WC run on Nb2CO2, sheet finished: near-Fermi-level density of states (DOS, window half-width ≈ 0.2 eV) = 0.199 states/eV per atom
MACE-MPA-0 (machine-learned potential) run on Ge3 Hf2 O9 Sn1 in #156 finished: Hill shear modulus = 43.18 GPa, Hill-averaged Young's modulus = 114.3 GPa, single-crystal elastic constant C11 = 215.7 GPa, single-crystal elastic constant C12 = 110.2 GPa, single-crystal elastic constant C13 = 63.87 GPa, single-crystal elastic constant C33 = 124.1 GPa
PBE+D3(BJ) run on Sb4As3I3 in Cm, +3% uniaxial strain along [001] finished: cell volume per atom = 30.4 Å³/atom
PBE run on Co2 O5 Sr2 in #123, opposite spins on successive (100) layers finished: total magnetic moment per atom = 0.05 Bohr magnetons per atom
PET-MAD-S 1.6 (machine-learned potential) run on ordered Cd0.5Hg0.5Se0.25S0.25Te0.5 in #25, under biaxial strain of -2.25% in the (010) plane finished: cell volume per atom = 30.6 Å³/atom
PBE run on Fe2 Rb1 S3 in #63, uniaxial [100] strain of +1.6%, laterally clamped finished: total magnetic moment per atom = 0.17 Bohr magnetons per atom
SevenNet-0 (machine-learned potential) run on As1 Cu1 F4 in #65, at p = 12 GPa finished: cell volume per atom = 12.4 Å³/atom
PBE run on BaSrMg4Bi4 in P-3m1, +1.2% uniaxial strain along [1-100] finished: cell volume per atom = 34.0 Å³/atom
PBEsol run on Ni (nickel) in #227, at p = 4.5 GPa finished: total magnetic moment per atom = 0.40 Bohr magnetons per atom; vs experimental value: Ni (Fm-3m) at ambient pressure: saturation moment per atom 0.62 μB (experimental value quoted from the CRC Handbook)
GW (G0W0 from PBE) run on InAlS3 in P63/mmc, +1% uniaxial strain along [11-20] finished: calculated bandgap energy = 2.16 eV
PBEsol run on Ga1 N3 Sc2 in #71, at p = 5 GPa finished: cell volume per atom = 10.5 Å³/atom
PBE+D3(BJ) run on Bi1 C2 Nb1 in #186 finished: cell volume per atom = 18.2 Å³/atom
PBEsol run on Hf1 O4 V1 in #7, ferromagnetically ordered finished: a = 4.893 Å, unit-cell parameter b = 4.857 Å, unit-cell parameter c = 5.298 Å, density = 7.790 g/cm^3, mean nearest-neighbor separation = 1.895 Å, angle β between the conventional lattice vectors a and c = 96.52 deg
PBE+D3(BJ) run on Au1 Ga1 O2 in #156 finished: cell volume per atom = 13.5 Å³/atom
PBEsol run on ordered Na0.5Li0.5H in #123, under biaxial strain of -1% in the (001) plane finished: strain perpendicular to the (001) plane = 0.399 %
PBE run on Bi1 I1 Na1 Y1 in #123 finished: formation enthalpy = -0.98 eV/atom
PBEsol run on RhCu3 in Cmmm, -1.5% biaxial strain in the (001) plane finished: maximum first-shell Rh–neighbour separation r_max = 2.634 Å, strain perpendicular to the (001) plane = 1.676 %
MACE-MPA-0 (machine-learned potential) run on Co1 Ni1 Pt2 Si4 in #6, under biaxial strain of +1.5% in the (001) plane finished: cell volume per atom = 13.8 Å³/atom
PET-MAD-S 1.6 (machine-learned potential) run on Cl1 I1 In1 Na1 in #123 finished: Hill shear modulus = 6.68 GPa, Hill-averaged Young's modulus = 17.88 GPa, single-crystal elastic constant C11 = 23.97 GPa, single-crystal elastic constant C12 = 16.87 GPa, single-crystal elastic constant C13 = 9.61 GPa, single-crystal elastic constant C33 = 47.40 GPa
PET-OMAD-S (machine-learned potential) run on ordered LiCl0.8Br0.2 in #71, at p = 5 GPa finished: cell volume per atom = 15.1 Å³/atom
SevenNet-0+D3(BJ) (machine-learned potential) run on ordered BeSn0.5Si0.5N2 in #121 finished: ΔE vs. I-4 order = -20.09 meV per atom
PBEsol run on C1 Nb1 Si1 Zr1 in #160 finished: density = 6.315 g/cm^3, mean nearest-neighbor separation = 2.340 Å, a = 3.204 Å, unit-cell parameter c = 19.89 Å, mean distance between the zirconium site and the 3 closest atoms = 2.262 Å
PBE0@PBE run on ordered Si0.5Ge0.5 in #194, -2.4% [11-20] uniaxial strain finished: calculated minimum direct energy gap = 1.944 eV
PBE run on K2PdPbO4 in I-4m2 finished: cell volume per atom = 15.9 Å³/atom
MACE-MPA-0 (machine-learned potential) run on B1 In1 P2 in #156 finished: Hill shear modulus = 23.44 GPa, Hill-averaged Young's modulus = 63.30 GPa, single-crystal elastic constant C11 = 84.01 GPa, single-crystal elastic constant C12 = 40.84 GPa, single-crystal elastic constant C13 = 69.57 GPa, single-crystal elastic constant C33 = 181.8 GPa
LDA run on Sc2AlN3 in Immm finished: Hill shear modulus = 167.4 GPa, Hill-averaged Young's modulus = 405.3 GPa
WC run on Ru1 W1 in #123 finished: calculated bandgap energy = 0.00 eV; vs experimental value: Ru1 W1 (phase not stated): band gap 0 eV (a metal, no gap)
GLLB-SC run on Hf1 O6 Zr2 in #164, at p = 2 GPa finished: calculated bandgap energy = 6.35 eV
revTPSS run on Cd5 O6 Sn1 in #157 finished: near-Fermi-level density of states (DOS, window half-width ≈ 0.4 eV) = 0.106 states/eV per atom
PBE run on Ca1 Fe2 S4 in #141 finished: calculated bandgap energy = 0.00 eV
PBEsol run on Ga1 In2 Sb3 in #44 finished: cell volume per atom = 32.5 Å³/atom
LDA run on Ge1 K2 O4 Pb1 in #5 finished: formation enthalpy = -1.89 eV/atom